Calculated properties

- Bi₃SbTe₆ (Pm, monoclinic), two-dimensional crystal, 1 layer: HSE06 ionisation energy 5.55 eV
- Ga₅N₂P₂As (R3m, rhombohedral), V(P)⁰ center (site 2 of 2), 40-atom cell: r²SCAN mean outward relaxation of the nearest neighbours around the defect -0.108 Å, largest host-atom relaxation distance 0.206 Å
- (100) Au₃In surface (Pmmn, orthorhombic), 4.7 Å film: PBEsol surface energy σ 0.80 J m-2
- zinc oxide (ZnO), (112̄0) surface, 4.9 Å film: PBE electron affinity (EA) 4.45 eV; vs experiment: electron affinity = 4.38 eV ((11-20) face)
- SnSi₅ (Fmm2, orthorhombic), Ge(Si) center (site 6 of 7), 1 in 30: HSE06 calculated widest DOS gap near the Fermi level E_F 0.716 eV
- manganese sulfide (MnS) (R3̄m, rhombohedral): PBEsol cell length a 3.575 Å, unit-cell parameter c 8.654 Å
- (101̄0) CuAl₃ surface (P3̄m1, trigonal), 9.7 Å film: PBE electron work function 4.04 eV
- Al₂SeS, two-dimensional crystal: PBE+D3(BJ) (remark: doubtful) ionisation energy 6.09 eV
- NaAgSc₂Te₂Se₂ (P4/mmm, tetragonal): LDA atomic volume 22.5 Å3/atom
- (001) ZrTa₂C₃ surface (Immm, orthorhombic), 19.3 Å film: PBE surface energy σ 3.64 J m-2
- RuCoAl₄ (R3̄m, rhombohedral), Co(Al)⁰ center (10-fold site), 24-atom cell: r²SCAN density of states N(E) averaged over approximately E_F ± 0.4 eV 0.494 states/eV per atom, spin polarization near the Fermi level -9.39 %, total spin moment m_s of the cell 2.324 μ_B, maximum spin magnetic moment on a single atom 1.769 μ_B
- Bi₃SbSe₃Te₃, I(Se) center (next to 3 Bi) in a sheet, 1 in 6: revPBE (remark: doubtful) total spin moment m_s of the cell 0.333 μ_B, maximum spin magnetic moment on a single atom 0.036 μ_B
- rutile-type silica, Oᵢ⁰ center, 24-atom cell, O-rich: PBE (remark: doubtful: it includes the strain energy of another functional's geometry) formation enthalpy 5.93 eV
- GaSb, (100) film, about 11 Å thick, with As for the outermost Sb: r²SCAN density of states N(E) averaged over approximately E_F ± 0.2 eV 0.405 states/eV per atom
- copper indium oxide (CuInO₂) (R3m, rhombohedral), (112̄0) surface, 6.9 Å film: PBEsol ionisation energy 4.66 eV
- NbWS₂Se₂ (Cm, monoclinic), two-dimensional crystal, 4 layers: r2SCAN+D3(BJ) (remark: doubtful) electron work function 5.58 eV